## ordered Mo₀.₅W₀.₅C (P6̄m2), at the lattice parameters of TaWC₂
DFT (PBEsol) results
density of states within about 0.2 eV of the Fermi level: 0.183 states/eV per atom

## fluorite-type ScH2 (Fm-3m)
DFT-LDA results
density of states within about 0.2 eV of the Fermi level: 0.232 states/eV per atom
mean Fermi velocity: 5.652 10⁵ m/s
elastic constant C44: 85.76 GPa

## VFe₂In (Fm3̄m), at the lattice parameters of VFe₂Al
DFT-LDA results
remark: doubtful: the average over energy may be far from the value at the Fermi level itself, and can even change the other way
density of states within about 0.2 eV of the Fermi level: 0.343 states/eV per atom

## LiIrAl₂ (Fm3̄m), at the lattice parameters of LiIrGa₂
DFT (PBEsol) results
density of states within about 0.2 eV of the Fermi level: 0.392 states/eV per atom
mean Fermi velocity: 7.768 10⁵ m/s

## rock-salt niobium(IV) carbide (Fm3̄m)
DFT (PBEsol) results
density of states within about 0.2 eV of the Fermi level: 0.362 states/eV per atom
mean Fermi velocity: 8.192 10⁵ m/s
Drude plasma energy (mean over directions): 7.559 eV
resistivity times mean free path, ρλ (mean over directions): 7.122 10⁻¹⁶ Ω m²

## TiMo2Al (P4/mmm)
DFT (PBE) results
density of states within about 0.2 eV of the Fermi level: 0.709 states/eV per atom
mean Fermi velocity: 3.711 10⁵ m/s

## L12 TiPd₃, uniaxial strain ∥ [001]: -1.6%
DFT-LDA results
remark: doubtful
density of states within about 0.2 eV of the Fermi level: 0.309 states/eV per atom

## TiCd (P4/nmm)
DFT (PBEsol) results
density of states within about 0.2 eV of the Fermi level: 0.574 states/eV per atom
elastic constant C11: 193.5 GPa
elastic constant C12: 36.44 GPa
elastic constant C13: 68.22 GPa
elastic constant C33: 136.0 GPa
elastic constant C44: 55.71 GPa

## YTiGe (P4/nmm)
WC results
remark: doubtful: the average over energy may be far from the value at the Fermi level itself, and can even change the other way
density of states within about 0.2 eV of the Fermi level: 1.061 states/eV per atom

## γ-titanium aluminide (P4/mmm)
DFT (PBEsol) results
density of states within about 0.2 eV of the Fermi level: 0.901 states/eV per atom
mean Fermi velocity: 3.712 10⁵ m/s
shear modulus (Hill average): 70.82 GPa
Young's modulus (Hill average): 177.6 GPa
elastic constant C11: 203.7 GPa
elastic constant C12: 67.15 GPa
observed: TiAl (L1_0, P4/mmm): Young's modulus = 173 GPa (298 K); TiAl (γ, P4/mmm): shear modulus = 70.1 GPa

## CaCu5-type LaCu₅
DFT-LDA results
density of states within about 0.2 eV of the Fermi level: 0.658 states/eV per atom

## ScAg₂ (I4/mmm), at the lattice parameters of ScCu₂
DFT (PBEsol) results
density of states within about 0.2 eV of the Fermi level: 0.323 states/eV per atom
mean Fermi velocity: 5.646 10⁵ m/s

## SrGa2 (P6/mmm)
SCAN results
density of states within about 0.2 eV of the Fermi level: 0.408 states/eV per atom
mean Fermi velocity: 5.760 10⁵ m/s

## alpha-MoB2 (P6/mmm)
DFT (PBEsol) results
density of states within about 0.2 eV of the Fermi level: 0.484 states/eV per atom
mean Fermi velocity: 6.536 10⁵ m/s
shear modulus (Hill average): 169.5 GPa
Young's modulus (Hill average): 432.4 GPa
elastic constant C11: 609.8 GPa
elastic constant C12: 142.2 GPa
observed: MoB2 (phase not stated): Young's modulus = 569 GPa

## Mo3Cu (Pm-3m)
DFT (r2SCAN) results
density of states within about 0.2 eV of the Fermi level: 0.513 states/eV per atom
mean Fermi velocity: 6.937 10⁵ m/s

## B2 MgAu, uniaxial strain ∥ [001]: -0.8%
vdW-DF-cx results
density of states within about 0.2 eV of the Fermi level: 0.273 states/eV per atom
mean Fermi velocity: 13.06 10⁵ m/s
Drude plasma energy (mean over directions): 8.806 eV
Drude plasma energy (in the basal plane): 8.810 eV
Drude plasma energy (along c): 8.800 eV
resistivity times mean free path, ρλ (mean over directions): 8.781 10⁻¹⁶ Ω m²

## SrAu₂Si₂ (I4/mmm)
DFT-LDA results
density of states within about 0.2 eV of the Fermi level: 0.304 states/eV per atom

## D022-TiGa₃
DFT (PBEsol) results
density of states within about 0.2 eV of the Fermi level: 0.356 states/eV per atom
mean Fermi velocity: 5.557 10⁵ m/s
Drude plasma energy (mean over directions): 4.665 eV
Drude plasma energy (in the basal plane): 4.825 eV
Drude plasma energy (along c): 4.325 eV
resistivity times mean free path, ρλ (mean over directions): 14.24 10⁻¹⁶ Ω m²

## AlWCO (P3m1), at the lattice parameters of AlWCN
DFT (PBEsol) results
density of states within about 0.2 eV of the Fermi level: 0.549 states/eV per atom
mean Fermi velocity: 2.450 10⁵ m/s
Drude plasma energy (mean over directions): 3.007 eV
Drude plasma energy (in the basal plane): 3.269 eV
Drude plasma energy (along c): 2.396 eV
resistivity times mean free path, ρλ (mean over directions): 14.79 10⁻¹⁶ Ω m²

## MoCu2Al (F-43m)
DFT (r2SCAN) results
density of states within about 0.2 eV of the Fermi level: 0.464 states/eV per atom
mean Fermi velocity: 4.279 10⁵ m/s
spin polarisation near the Fermi level: -12.89 %
largest spin moment on one atom: 1.452 μB

## NbRu₂Ir (P4/mmm)
DFT (r2SCAN) results
density of states within about 0.2 eV of the Fermi level: 0.896 states/eV per atom
mean Fermi velocity: 4.898 10⁵ m/s
shear modulus (Hill average): 159.6 GPa
Young's modulus (Hill average): 407.9 GPa
elastic constant C11: 443.5 GPa
elastic constant C12: 240.7 GPa

## TiWAlC (P6₃mc), at the lattice parameters of TiWRuC
DFT (PBEsol) results
density of states within about 0.2 eV of the Fermi level: 0.406 states/eV per atom

## fcc iridium, +3% equibiaxial strain in (001), other strain components zero
DFT (PBEsol) results
density of states within about 0.2 eV of the Fermi level: 0.994 states/eV per atom
mean Fermi velocity: 7.397 10⁵ m/s
Drude plasma energy (mean over directions): 10.15 eV
Drude plasma energy (in the basal plane): 10.21 eV
Drude plasma energy (along c): 10.03 eV
resistivity times mean free path, ρλ (mean over directions): 3.802 10⁻¹⁶ Ω m²
observed: Ir (Fm-3m): product of resistivity and mean free path = 3.8 10⁻¹⁶ Ω m² (film, 295 K, by Fuchs' model, Fuchs-Sondheimer fit of resistivity against thickness)

## bcc niobium metal, under 3 GPa pressure
WC results
density of states within about 0.2 eV of the Fermi level: 1.471 states/eV per atom
mean Fermi velocity: 5.775 10⁵ m/s

## AlNi (R3̄m)
DFT (r2SCAN) results
density of states within about 0.2 eV of the Fermi level: 0.374 states/eV per atom
mean Fermi velocity: 6.714 10⁵ m/s

## V₃S₂ (R32), at the lattice parameters of Ni₃S₂
LAK results
density of states within about 0.2 eV of the Fermi level: 0.921 states/eV per atom

## LiGa₂ (Fm3̄m), at the lattice parameters of AuGa₂
DFT (PBEsol) results
density of states within about 0.2 eV of the Fermi level: 0.410 states/eV per atom
mean Fermi velocity: 11.33 10⁵ m/s
shear modulus (Hill average): 1.05 GPa
Young's modulus (Hill average): 3.10 GPa
elastic constant C11: 24.96 GPa
elastic constant C12: 23.28 GPa

## Ta₂Si (ditantalum silicide) (I4/mcm)
WC results
density of states within about 0.2 eV of the Fermi level: 0.552 states/eV per atom

## TiWC (I4̄m2)
DFT (r2SCAN) results
density of states within about 0.2 eV of the Fermi level: 0.501 states/eV per atom
shear modulus (Hill average): 107.3 GPa
Young's modulus (Hill average): 278.1 GPa
elastic constant C11: 485.4 GPa
elastic constant C12: 135.2 GPa
elastic constant C13: 137.0 GPa

## Heusler HfNi₂Ga
DFT (PBEsol) results
density of states within about 0.2 eV of the Fermi level: 0.701 states/eV per atom
mean Fermi velocity: 3.605 10⁵ m/s

## TaW₃ (Cmmm)
DFT (PBE) results
density of states within about 0.2 eV of the Fermi level: 0.386 states/eV per atom
mean Fermi velocity: 7.178 10⁵ m/s

## AlB2-type MgB2 (P6/mmm), +1.6% uniaxial strain along [0001]
DFT (r2SCAN) results
density of states within about 0.2 eV of the Fermi level: 0.218 states/eV per atom
mean Fermi velocity: 8.694 10⁵ m/s
Drude plasma energy (mean over directions): 7.026 eV
Drude plasma energy (in the basal plane): 7.300 eV
Drude plasma energy (along c): 6.442 eV
resistivity times mean free path, ρλ (mean over directions): 9.463 10⁻¹⁶ Ω m²
observed: MgB2 (P6/mmm): plasma energy = 6.3 eV (roughly, along c, from the spectral weight below 1.7 eV, at room temperature, by ellipsometry and reflectivity, on a single crystal); unstrained MgB2 (P6/mmm): plasma energy = 6.3 eV (in the basal plane, 295 K, ellipsometry and reflectivity)